{"compound": "V2TiGe2", "space_group": "P4/mbm, No. 127", "method": "r²SCAN", "V/N [Å3/atom]": 14.5}
{"compound": "Al6N4PAs", "space_group": "P3m1", "method": "rSCAN", "near-Fermi-level density of states (DOS, window half-width ≈ 0.4 eV) [states/eV per atom]": 0.077}
{"compound": "TaZrN2", "space_group": "Pmma, No. 51", "system": "on the lattice of TaNbN2", "method": "LAK", "near-Fermi-level density of states (DOS, window half-width ≈ 0.2 eV) [states/eV per atom]": 0.341}
{"compound": "BaSr2Sc2O6", "space_group": "I4/mmm", "method": "r²SCAN+D3(BJ)-ATM", "theoretical smallest direct gap [eV]": 2.359}
{"compound": "LaRhPdSbAs", "space_group": "P4/nmm", "system": "-3% biaxial strain in the (001) plane", "method": "OFR2", "remark": "doubtful", "near-Fermi-level density of states (DOS, window half-width ≈ 0.2 eV) [states/eV per atom]": 0.427}
{"compound": "GaCuU", "space_group": "P-62m, No. 189", "method": "DFT-LDA", "theoretical E_gap [eV]": 0.00}
{"compound": "Mo2VTiO6", "space_group": "R3, No. 146", "system": "-1% uniaxial strain along [0001]", "method": "HSE", "remark": "doubtful", "maximum local spin moment [Bohr magnetons]": 2.026}
{"compound": "KCd2Hg2P3", "space_group": "R-3m", "method": "PET-MAD-S 1.6 (machine-learned potential)", "elastic stiffness c44 [GPa]": 15.83, "Poisson's ratio (Voigt–Reuss–Hill average)": 0.280, "longitudinal sound speed in the polycrystalline material [km s⁻¹]": 3.428, "isotropic aggregate V_S [km s⁻¹]": 1.895, "Debye temperature Θ_D from the average sound velocity [K]": 215.0}
{"compound": "BeSe", "space_group": "P63/mmc", "system": "at 8 GPa", "method": "GGA-PBEsol", "theoretical smallest direct gap [eV]": 2.529, "experiment": "BeSe (zincblende, F-43m) at ambient pressure: smallest direct gap = 5.5 eV (direct gap at zone centre)"}
{"compound": "Ge2SeTe", "system": "sheet, +1.5% uniaxial strain along a shortest lattice vector", "method": "GGA-PBEsol", "electron effective mass [m0]": 0.10}
{"compound": "MgHg2Hf3Ti3Ag3", "space_group": "Cmm2", "method": "r²SCAN", "first-shell Mg bond distance (max.) [Å]": 3.123}
{"compound": "Fe4W", "space_group": "I4/m, No. 87", "method": "r²SCAN", "remark": "doubtful", "near-Fermi-level density of states (DOS, window half-width ≈ 0.2 eV) [states/eV per atom]": 1.383, "Hill-averaged shear modulus G_H [GPa]": 130.6, "isotropic Young's modulus in the Voigt–Reuss–Hill (VRH) scheme [GPa]": 343.7, "elastic stiffness c11 [GPa]": 464.8, "elastic stiffness c12 [GPa]": 207.4, "elastic stiffness c13 [GPa]": 263.4}
{"compound": "WNi4", "space_group": "I4/m", "method": "HSE12s", "near-Fermi-level density of states (DOS, window half-width ≈ 0.2 eV) [states/eV per atom]": 0.528}
{"compound": "AlInPbF6", "space_group": "P312, No. 149", "method": "HSE06+BSE", "binding energy of the lowest Q = 0 exciton [eV]": 1.088, "energy of the first bright exciton [eV]": 3.228, "refractive index at 589 nm including excitonic effects": 1.991}
{"compound": "TiSiO4 (titanium orthosilicate)", "space_group": "Cmmm, No. 65", "method": "WC", "orientationally averaged effective hole mass (harmonic average) [m0]": 1.796}
{"compound": "Ga3Fe4Ge", "space_group": "R3, No. 146", "method": "MACE-MPA-0 (machine-learned potential)", "elastic stiffness c44 [GPa]": 48.15, "Poisson's ratio (Voigt–Reuss–Hill average)": 0.367, "longitudinal sound speed in the polycrystalline material [km s⁻¹]": 4.921, "isotropic aggregate V_S [km s⁻¹]": 2.254, "Debye temperature Θ_D from the average sound velocity [K]": 318.8}
{"compound": "Zn4FeSc2Ge2", "space_group": "I4/mmm, No. 139", "system": "no spin", "method": "BLYP", "remark": "doubtful: it includes the strain energy of another functional's geometry", "relative energy vs. the run started from ferromagnetic order [meV per Fe atom]": 448.0}
{"compound": "AlB2-type TaB2", "space_group": "P6/mmm", "system": "+3.6% shear strain between [0001] and [11-20]", "method": "r²SCAN", "near-Fermi-level density of states (DOS, window half-width ≈ 0.2 eV) [states/eV per atom]": 0.318, "⟨v_F⟩ [10⁵ m/s]": 9.026, "E_strain [meV atom⁻¹]": 8.226, "σ_shear [GPa]": 7.882}
{"compound": "TiMgInCl6", "space_group": "P312, No. 149", "method": "PBEsol+U+SOC", "total magnetic moment per atom [μB per atom]": 0.11}
{"compound": "CdTiO3 (cadmium titanium oxide)", "space_group": "Pnma, No. 62", "system": "-0.8% uniaxial strain along [001]", "method": "GW (G₀W₀@PBE)", "absorption edge at α = 10 μm⁻¹ [eV]": 4.038, "optical reflectance for 589 nm light [%]": 17.58, "refractive index at 589 nm": 2.444, "optical extinction coefficient at a wavelength of 589 nm": 0.000, "refractive index at 193 nm": 1.791, "optical extinction coefficient at a wavelength of 193 nm": 1.103}
{"compound": "Mn2PdNi6", "space_group": "C2/m", "method": "r²SCAN", "average nearest-neighbor distance at the 12-coordinate Pd site [Å]": 2.596}
{"compound": "Pd2Co3Ru2", "space_group": "C2/m, No. 12", "method": "MACE-MPA-0 (machine-learned potential)", "Hill-averaged shear modulus G_H [GPa]": 103.4, "isotropic Young's modulus in the Voigt–Reuss–Hill (VRH) scheme [GPa]": 263.9, "Poisson's ratio (Voigt–Reuss–Hill average)": 0.276, "longitudinal sound speed in the polycrystalline material [km s⁻¹]": 5.605, "isotropic aggregate V_S [km s⁻¹]": 3.120, "Debye temperature Θ_D from the average sound velocity [K]": 437.6}
{"compound": "HfCr3N2", "space_group": "P4mm", "method": "r²SCAN+SOC", "remark": "doubtful", "near-Fermi-level density of states (DOS, window half-width ≈ 0.2 eV) [states/eV per atom]": 0.392, "maximum local spin moment [Bohr magnetons]": 2.923, "largest absolute orbital contribution to an atom's magnetic moment [Bohr magnetons]": 0.027}
{"compound": "cubic indium(III) nitride", "system": "at 10 GPa", "method": "rSCAN", "V/N [Å3/atom]": 14.6, "experiment": "InN (P63mc) at ambient pressure: volume = 15.39 Å³/atom (diffraction)"}